Computed values

Crystal  Space group  System  Method  Remark  Result  lab value
α-tetrathiafulvalene (C6H4S4)  -  -  evGW@r²SCAN  -  calculated minimum vertical band gap 3.634 eV  -
Al2ZnAg2S5  No. 8  -  HSE06 hybrid DFT  -  calculated minimum vertical band gap 2.356 eV  -
C13H12N2O2  No. 2  (001) in-plane biaxial strain of +0.8%  HSE06+D3  -  calculated minimum vertical band gap 3.724 eV; hole eff. mass (directional harmonic avg.) 4.641 mₑ; strain energy -0.160 meV per atom; average of the two in-plane principal stresses (tension taken as positive) 0.105 GPa  -
VNbO5  P4/nmm  +0.75% uniaxial strain along [100]  HSE06+D3(BJ)  -  calculated minimum vertical band gap 2.767 eV  -
C12H10Br2CdN2O4  No. 2  keeping the C12H10Cl2CdN2O4 lattice  DFT-LDA  -  calculated minimum vertical band gap 1.909 eV  -
C4H6O2S2  P-1  -  r²SCAN0  -  calculated minimum vertical band gap 4.863 eV  -
C5H6N2O5  P-1  -  r²SCAN0  -  calculated minimum vertical band gap 4.766 eV  -
o-HfO2  No. 29  -  DD-RSH-CAM  -  calculated minimum vertical band gap 7.339 eV  HfO2 (phase not stated): smallest direct gap = 5.9 eV
calcium ferrite-type Al2CaO4  No. 62  (001) in-plane biaxial strain of +1.5%  HSE06 hybrid DFT  -  calculated minimum vertical band gap 6.872 eV  -
RuN3O3I  No. 186  -  LAK  -  calculated minimum vertical band gap 1.201 eV  -
Al2SrO4  No. 11  -  HSEsol  -  calculated minimum vertical band gap 6.309 eV  Al2SrO4 (P21): band gap = 6.5 eV
NaCl3  No. 166  +1% strain applied along the [1-100] axis  HSE06 hybrid DFT  -  calculated minimum vertical band gap 3.956 eV  -
HfCs2Br5I  No. 107  (110) in-plane biaxial strain of +2%  HSE06 hybrid DFT  -  calculated minimum vertical band gap 3.920 eV; hole eff. mass (directional harmonic avg.) 1.075 mₑ; strain energy 0.996 meV per atom; average of the two in-plane principal stresses (tension taken as positive) 0.214 GPa  -
AsCl5  P21/c  -  evGW@r²SCAN  -  calculated minimum vertical band gap 4.474 eV  -
C7H5P  No. 7  +1% strain applied along the [010] axis  rVV10  -  calculated minimum vertical band gap 3.038 eV  -
BaRbP  No. 216  keeping the KBaP lattice  RS-DDH  -  calculated minimum vertical band gap 2.036 eV; median optical transition energy 4.542 eV  -
Ga4BPAs4  No. 44  (100) in-plane biaxial strain of +1%  PBE0  -  calculated minimum vertical band gap 1.659 eV  -
SrZrP2O8  P-3m1  -  DFT (PBEsol)  -  calculated minimum vertical band gap 3.818 eV  -
Rb2SBr4  No. 139  +1.5% shear, axes [100] and [001]  DFT-LDA  -  calculated minimum vertical band gap 1.877 eV  -
BiCu2Ba2Sb  No. 115  -  r2SCAN meta-GGA  doubtful: the gap is so narrow that the bands may be crossed or inverted  calculated minimum vertical band gap 0.131 eV  -
C3H6O  No. 14  -  PBE0-1/3  -  calculated minimum vertical band gap 7.003 eV  -
C6Cl2N2S4  No. 14  (001) in-plane biaxial strain of +2.4%  DD-PBE0  -  calculated minimum vertical band gap 2.192 eV  -
C11H12FIN4O3  No. 1  P = 1 GPa  DFT-LDA  -  calculated minimum vertical band gap 2.908 eV  -
CH3SiNO  Pnma  at 6 GPa  DD-r²SCANH  -  calculated minimum vertical band gap 8.323 eV  -